DFT results

PBEsol run on HfW2TaC4 (hafnium tungsten tantalum carbide) (space group C2/m) finished: formation energy from the elements = -0.40 eV atom⁻¹
PBEsol run on Y-Pt-Pd compound Y2PtPd3 (space group R-3m) finished: mean atomic volume = 18.2 Å³/atom
r2SCAN run on Ta3Mn7FeAl (space group P3m1) finished: mean atomic volume = 13.1 Å³/atom
r2SCAN+D3(BJ) run on C4H20B4Cl2N2O6 (space group P-1), at p = 2 GPa finished: mean atomic volume = 8.2 Å³/atom
r2SCAN+rVV10 run on C14H24N2NiO15P4 (space group C2/c), at 1 GPa finished: mean atomic volume = 8.8 Å³/atom; vs experimental value: C14H24N2NiO15P4 (C2/c) at ambient pressure: volume = 9.56 Å³/atom (293 K, diffraction)
r2SCAN run on CaI2 (calcium iodide) (space group Pnma) finished: mean atomic volume = 42.4 Å³/atom
HSE06 run on Pt-Ni compound Pt4Ni3 (space group R3), (0001)-layered antiferromagnetic order finished: calculated energy band gap = 0.00 eV
HSE06 run on MnPt3O6 (manganese platinum oxide) (space group Cmmm) (remark: not the ground state) finished: formation energy from the elements = -0.86 eV atom⁻¹
r2SCAN+rVV10 run on Sn3Ti2SSe9 (space group P3m1), on the lattice of Sn3Zr2SSe9 finished: calculated energy band gap = 0.35 eV
PBEsol run on orthorhombic CaCl2 (space group Pnnm) finished: lowest zone-center optical phonon frequency (negative if imaginary) = 44.47 cm⁻¹, one-third of the trace of the high-frequency dielectric tensor = 2.886, isotropically averaged refractive index n(λ → ∞) = 1.699; vs experimental value: refractive index = 1.605 (hydrophilite, at 589 nm)
r2SCAN run on Ag-In compound Ag7In3 (space group C2/m) finished: mean atomic volume = 18.7 Å³/atom
WC run on Sr2HfTiSe6 (strontium hafnium titanium selenide) (space group P4mm) finished: density of states within about 0.2 eV of the Fermi energy = 0.190 states/eV per atom
r2SCAN run on Ta2FeSi2 (tantalum iron silicide) (space group P4/mbm) finished: mean atomic volume = 14.1 Å³/atom
r2SCAN+rVV10 run on PbBi2O6 (lead bismuth oxide) (space group P-31m) finished: orientationally averaged effective hole mass (harmonic average) = 0.611 m₀
r2SCAN run on Pd-Au-In compound Pd2AuIn (space group P4/mmm) finished: calculated energy band gap = 0.00 eV
HSE06 run on Hf-Bi compound HfBi (space group P2_13) finished: density of states within about 0.2 eV of the Fermi energy = 0.359 states/eV per atom, shear modulus (VRH average) = 52.62 GPa, E_VRH = 135.2 GPa, elastic stiffness constant C11 = 204.6 GPa, elastic stiffness constant C12 = 54.74 GPa, elastic stiffness constant C44 = 41.40 GPa
r2SCAN run on Lu-Co-Ni-Zn compound Lu4Co2NiZn (space group R-3m), lattice parameters set to Sc4Co2NiZn values finished: average nearest-neighbor distance = 2.708 angstrom, mean distance between the lutetium site and the 14 closest atoms = 2.925 angstrom
r2SCAN run on Zn2InBi2 (space group I4/mmm) finished: mean atomic volume = 26.8 Å³/atom
PBEsol run on A15 triniobium aluminide (space group Pm-3n), -1.5% uniaxial deformation along [001] finished: mean atomic volume = 16.9 Å³/atom
TPSS run on KHgBr3 (space group Pm-3m) finished: density of states within about 0.2 eV of the Fermi energy = 0.161 states/eV per atom
SG4 run on In2Ga5P5Sb2 (space group R3m), at p = 0.5 GPa finished: mean atomic volume = 23.6 Å³/atom
PET-MAD-S 1.6 (machine-learned potential) run on BaLi4Sb2 (barium lithium antimonide) (space group R-3m) finished: mean atomic volume = 24.8 Å³/atom
LDA run on HfCoNiSi3 (hafnium cobalt nickel silicide) (space group R3m), ε_biax = +1% in the (0001) plane finished: density of states within about 0.2 eV of the Fermi energy = 0.367 states/eV per atom
HSE06 run on Ge3Si2C (space group P3m1), ε_biax = +2% in the (10-10) plane finished: calculated energy band gap = 0.00 eV
r2SCAN run on Zr2TiCrN4 (space group Imma) finished: magnetic moment per atom = 0.28 Bohr magnetons per atom
HSE06 run on TaSn4S10 (tantalum tin sulfide) (space group P-3m1) finished: calculated energy band gap = 0.00 eV
PBEsol run on CsMnVF6 (cesium manganese vanadium fluoride) (space group P312) finished: mean atomic volume = 18.4 Å³/atom
HSE06 run on Sr-Pt-Au-Ga compound Sr2PtAuGa12 (space group I4/mmm), (100) biaxial strain, ε_∥ = +3%, ε_⊥ = 0 finished: calculated energy band gap = 0.00 eV
optB88-vdW run on Mn4FePtNi4 (space group P4mm), -0.8% biaxial strain in the (001) plane finished: magnetic moment per atom = 1.97 Bohr magnetons per atom
LAK run on BaAl2Hf2O8 (barium aluminum hafnium oxide) (space group P-3) finished: electron effective mass m* = 0.50 m₀
PBEsol run on CrV2MoN4 (chromium vanadium molybdenum nitride) (space group P-3m1), P-3m1 atomic arrangement with 9% mixed pairs finished: mean atomic volume = 8.6 Å³/atom
PET-OMat-S+D3(BJ) (machine-learned potential) run on Na2La2BiCl5 (sodium lanthanum bismuth chloride) (space group I4/mmm) finished: formation energy from the elements = -1.85 eV atom⁻¹